B2 RuSc (space group No. 221) by DFT-PBE => mean atomic volume 16.6 A^3/atom [observed: volume 16.43 Å³/atom (diffraction)]
CuNi₃, slab cut parallel to the (111) plane, ~8 Å thick, outermost Cu replaced by Ag by DFT-PBEsol => net magnetization 0.39 μB/atom